DFT results

Formula; Symmetry; Theory; Result; experimental value
La₂YAlN; P4/mmm; PBEsol; "density 5.617 g/cm³; mean distance to the nearest neighbour 2.650 Å; lattice constant a 5.037 Å; lattice constant c 4.752 Å; mean distance from La to its 2 nearest neighbours 2.518 Å; mean distance from Y to its 2 nearest neighbours 2.376 Å"; -
Nb₂Ga; P-62m; r2SCAN; "density 8.186 g/cm³; mean distance to the nearest neighbour 2.674 Å; lattice constant a 7.184 Å; lattice constant c 3.479 Å; mean distance from the Ga site to its first shell of neighbours 2.723 Å"; -
ordered Y₂Sc₀.₅Al₀.₅N₃; C2/m; HSE06; "density 5.412 g/cm³; mean distance to the nearest neighbour 2.272 Å; lattice constant a 5.813 Å; lattice constant b 9.933 Å; lattice constant c 5.812 Å; β of the conventional cell 110.7 °"; -
Ti₅HfN₆; P-3m1; r2SCAN; "density 7.049 g/cm³; mean distance to the nearest neighbour 2.136 Å; lattice constant a 3.037 Å; lattice constant c 14.80 Å; mean distance from the Hf site to its 6 nearest neighbours 2.206 Å"; -
Ca₂Pd₃Ga; R-3m; r2SCAN; "density 6.930 g/cm³; mean distance to the nearest neighbour 2.745 Å; lattice constant a 5.625 Å; lattice constant c 12.31 Å; mean distance from the Ga site to its 6 nearest neighbours 2.616 Å"; a = 5.633 Å (single crystal, single-crystal X-ray diffraction)
ordered Mg₀.₂₅Zn₀.₇₅S; P-4m2; r2SCAN; "density 3.563 g/cm³; mean distance to the nearest neighbour 2.353 Å; lattice constant a 3.854 Å; lattice constant c 10.94 Å; mean distance from the Zn site to its 4 nearest neighbours 2.342 Å"; -
CsKAg₂ZrS₄; P2; r2SCAN; "density 3.948 g/cm³; mean distance to the nearest neighbour 2.699 Å; lattice constant a 6.130 Å; lattice constant b 6.101 Å; lattice constant c 7.327 Å; β of the conventional cell 111.2 °"; -
LuAsSSe₃; P1; PBEsol; "density 6.292 g/cm³; mean distance to the nearest neighbour 2.429 Å; lattice constant a 5.598 Å; lattice constant b 5.628 Å; lattice constant c 5.640 Å; mean distance from the Lu site to its 4 nearest neighbours 2.879 Å"; -